Computed values

Calculations on Ru6Nb5Ta (No. 65) with DFT-r2SCAN yield a volume of 15.8 Å³ per atom.
Calculations on BiSbAs (Cm) with r2SCAN+rVV10 yield a volume of 29.1 Å³ per atom.
Calculations on Sr3CoTa2O9 (P-3m1) with r2SCAN+U yield a volume of 12.9 Å³ per atom.
Calculations on yellow-phase SnRbI3 (No. 62) with r2SCAN+rVV10 yield a volume of 41.2 Å³ per atom. Experimentally, SnRbI3 (Pnma) has a volume of 41.84 Å³/atom (diffraction).
Calculations on Rb3ErF6 (Fm-3m) with DFT-r2SCAN yield a volume of 21.5 Å³ per atom.
With r2SCAN+U, we obtain for InMnAc2O6 (No. 12) a volume of 13.8 Å³ per atom.
Calculations on CaBi2OsO8 (P2/m) with DFT-r2SCAN yield a volume of 14.7 Å³ per atom.
Calculations on Ac2TbTl3Te6 (No. 12) with r2SCAN+rVV10 yield a volume of 37.9 Å³ per atom.
Calculations on PtSc3Si3 (No. 12) with DFT-r2SCAN yield a volume of 17.5 Å³ per atom.
With DFT-r2SCAN, we obtain for ZnRu4V3 (No. 47) a volume of 13.3 Å³ per atom.
Calculations on Sr2Pt4In3Bi (P-4m2) with DFT-r2SCAN yield a volume of 24.0 Å³ per atom.
Calculations on Zn8Ni4Zr (No. 139) with DFT-r2SCAN yield a volume of 13.3 Å³ per atom.
With r2SCAN+rVV10, we obtain for Pu2BiK3Se6 (No. 12) a volume of 30.0 Å³ per atom.
With DFT-r2SCAN, we obtain for Ti3AuC (Cmcm) a volume of 14.6 Å³ per atom.
With r2SCAN+U, we obtain for HfMnO3 (No. 148) a volume of 12.2 Å³ per atom.
With DFT-r2SCAN, we obtain for Sn5AgAs4 (No. 139) a volume of 23.9 Å³ per atom.
Calculations on Bi2Pd4Zr3Sb2 (No. 121) with DFT-r2SCAN yield a volume of 23.6 Å³ per atom.
With r2SCAN+rVV10, we obtain for TmGdCs2S4 (No. 164) a volume of 28.4 Å³ per atom.
Calculations on CaPd5Ga7 (Imm2) with DFT-r2SCAN yield a volume of 16.4 Å³ per atom.
With DFT-r2SCAN, we obtain for Ag2SrSe2 (No. 139) a volume of 23.6 Å³ per atom.
With r2SCAN+rVV10, we obtain for AlRbBr4 (No. 62) a volume of 34.7 Å³ per atom.
With r2SCAN+rVV10, we obtain for C12H16OSi (No. 4) a volume of 9.0 Å³ per atom.
With r2SCAN+rVV10, we obtain for Cl3F (No. 36) a volume of 23.3 Å³ per atom.
Calculations on AuLa4GeO (No. 63) with DFT-r2SCAN yield a volume of 27.1 Å³ per atom.
Calculations on AlPdHf2 (No. 129) with DFT-r2SCAN yield a volume of 18.4 Å³ per atom.
Calculations on FeBaSi (No. 63) with r2SCAN+rVV10 yield a volume of 28.1 Å³ per atom.
Calculations on ErBa3Sb3 (No. 15) with r2SCAN+rVV10 yield a volume of 38.2 Å³ per atom.
Calculations on SnIn2Sr3 (No. 65) with DFT-r2SCAN yield a volume of 33.3 Å³ per atom.
Calculations on Y2O6S (No. 15) with DFT-r2SCAN yield a volume of 11.8 Å³ per atom.
With DFT-r2SCAN, we obtain for UFeCsN3 (No. 11) a volume of 19.4 Å³ per atom.
Calculations on AlAg3Mg4 (No. 123) with DFT-r2SCAN yield a volume of 18.3 Å³ per atom.
With DFT-r2SCAN, we obtain for ordered Ba3Mg0.5Zn0.5 (No. 139) a volume of 52.0 Å³ per atom.